compound	space group	case	measured	method	remark	result
Nb3CN2	#38	-	-	PW91	doubtful: the average over energy may be far from the value at the Fermi level itself, and can even change the other way	density of states within about 0.4 eV of the Fermi energy 0.264 states/eV per atom
Ga2PAs	P2	neutral As-on-P antisite (site 2 of 2), 32-atom cell, from the pure elements	-	SevenNet-l3i5 (machine-learned potential)	-	formation energy E_f 0.14 eV
ZnO	R3m	-	-	DFT (PBEsol)	-	lattice parameter along the a axis 3.221 angstrom; unit cell dimension c 39.29 angstrom
(11-20) Rb2PdC2 surface	#164	8.0 Å slab	-	revPBE	-	E_vac − E_CBM 1.74 eV
Ba3Zr2HfO9	P-3m1	Sr substituting for Ba (site 2 of 2), 1 in 6	-	revPBE	doubtful: it includes the strain energy of another functional's geometry	substitutional energy 0.19 eV
C	R-3m	sheet, 1 layer	C (graphene, P63/mmc): work function = 4.6 eV (monolayer)	HSE06 hybrid DFT	doubtful	WF 4.29 eV
ordered In0.5Ga0.5Sb	#1	antimony-site arsenic (next to 2 Ga and 2 In), 1 of 18 replaced	-	DFT (PBEsol)	-	calculated ε(lowest unoccupied) − ε(highest occupied) 0.033 eV
InGa2P3	#186	neutral indium vacancy, pure-element reservoirs, 36-atom supercell	-	r2SCAN meta-GGA	-	formation energy E_f 3.90 eV
ZrSn3S8	C2/m	-	-	SevenNet-l3i5+D3(BJ) (machine-learned potential)	-	V/N 22.2 Å3/atom
La2O3	#12	oxygen-site nitrogen (12-fold site), (11-20)-oriented, in-plane biaxial strain of -4.5%, 1 of 15 sites doped	-	DFT (PBEsol)	-	lattice parameter along the a axis 6.459 angstrom; lattice parameter b 4.130 angstrom; unit cell dimension c 5.764 angstrom; average nearest-neighbor distance at the 12-coordinate dopant site 2.860 angstrom; atomic volume change ΔΩ/Ω0 0.727 %
(110) GaSb surface	-	17.3 Å slab	electron affinity = 4.06 eV (single crystal, (110) face, photoelectric threshold minus gap)	HSE06 hybrid DFT	-	E_vac − E_CBM 3.75 eV
(010) TiO2 surface	#62	7.5 Å slab	TiO2 (rutile, P42/mnm): mean surface energy = 2.2 J/m² (anhydrous surface)	RPBE	doubtful: it includes the strain energy of another functional's geometry	surface energy per unit area 0.23 J/m2
Li3Cl2Br	#12	bromine-site sulfur, 1 of 5 replaced	-	DFT (PBEsol)	doubtful: it relaxed to a cell whose proportions differ from the given one's by over 8%	total spin moment per cell 1 μB; highest spin magnetic moment among all atomic sites 0.370 μB
(11-20) ordered Mg0.5Zn0.5O surface	#160	4.9 Å slab	-	DFT (PBE)	-	ionization potential (IP) 5.47 eV
CsAuO	#139	-	-	DFT (PBE)	-	calculated widest gap in the density of states around EF 1.337 eV; calculated ε(lowest unoccupied) − ε(highest occupied) 1.337 eV
(010) CoNiAlAs surface	#26	11.4 Å slab	-	DFT-LDA	-	surface energy per unit area 2.41 J/m2